Computed values

KBrO3 [R3m]; the RPA on formation and cohesion (on PBEsol's orbitals); E_f (RPA): -0.68 eV per atom; E_coh (RPA): 2.49 eV per atom [measured: formation enthalpy = -360.2 kJ/mol (298 K)]
rock-salt LaSb; the RPA on formation and cohesion (on PBEsol's orbitals); E_f (RPA): -1.38 eV per atom [measured: formation enthalpy = -261.1 kJ/mol (300 K, direct-reaction isoperibol calorimetry)]